First-principles data

HSE06 hybrid DFT run on (110) Heusler ZrCu2In surface, film 9.0 angstroms in thickness (remark: doubtful: it includes the strain energy of another functional's geometry) finished: surface energy = 1.60 J/m2
LAK run on (001) wolframite-type MgWO4 surface in No. 13, film 7.4 angstroms in thickness finished: electron affinity = 4.07 eV
HSE06 hybrid DFT run on Hf3SiN, (110)-oriented film, ca. 10 Å thick, in the ordered crystal's own setting, outermost Hf sites occupied by Ti (remark: doubtful) finished: work function = 3.52 eV
HISS run on D019 MoIr3, substitutional Be impurity at the Ir site, 1-in-18 replacement finished: density of states within about 0.4 eV of the Fermi level = 0.437 states/eV per atom
r2SCAN meta-GGA run on (010) NbV2W3Mo6 surface in No. 65, film 4.7 angstroms in thickness finished: density of states within about 0.2 eV of the Fermi level = 1.387 states/eV per atom
GGA-PBEsol run on RhPt4 in No. 87 finished: density of states within about 0.2 eV of the Fermi level = 1.840 states/eV per atom, shear modulus (Hill average) = 90.56 GPa, Young's modulus (Hill average) = 246.2 GPa, elastic constant C11 = 399.3 GPa, elastic constant C12 = 230.8 GPa, elastic constant C13 = 243.8 GPa
GAM run on CoSeS in No. 198, substitutional Te impurity at the S site, 1-in-8 replacement finished: density of states within about 0.4 eV of the Fermi level = 0.783 states/eV per atom
HSE06 hybrid DFT run on CoPS in No. 31 finished: theoretical smallest direct gap = 1.922 eV
r2SCAN meta-GGA run on YZnAsO in R-3m finished: theoretical smallest direct gap = 1.196 eV; vs measured: YZnAsO (P4/nmm): band gap 1.9 eV (optical)
DFT-LDA run on Cd6Te5Se in No. 8 finished: hole mass (harmonic mean over directions) = 0.125 m_e
HSE06 hybrid DFT run on In2Ga8P5Sb5 in No. 8, neutral vacancy on the Sb sublattice (site 1 of 5), pure-element reservoirs, 40-atom supercell (remark: doubtful) finished: defect formation energy = 2.59 eV
HSE06 hybrid DFT run on RuCoCu, (10-10)-oriented film, around 9 Å in thickness finished: density of states within about 0.2 eV of the Fermi level = 0.362 states/eV per atom, spin polarisation near the Fermi level = -22.89 %, largest spin moment on one atom = 2.303 μB
HSE06+D3(BJ) run on Sb2SnSe5 in No. 1, neutral vacancy on the Se sublattice (site 2 of 5), supercell size: 32 atoms finished: theoretical widest gap near the Fermi level = 1.974 eV, theoretical gap between filled and empty levels = 1.974 eV
WC run on In3PAs2 in No. 44 finished: theoretical band gap = 0.00 eV; vs measured: In3PAs2 (alloy, F-43m): band gap 0.7 eV (0 K, transmission edge and photoluminescence)
r2SCAN+SOC run on (0001) Rh surface in No. 166, film 13.1 angstroms in thickness finished: work function = 5.07 eV; vs measured: Rh (fcc, Fm-3m): work function 4.8 eV (photoelectric)
r2SCAN+D3(BJ) run on Zr2TiSn2Se10 in No. 156 finished: lattice constant a = 3.761 Å, lattice constant c = 30.80 Å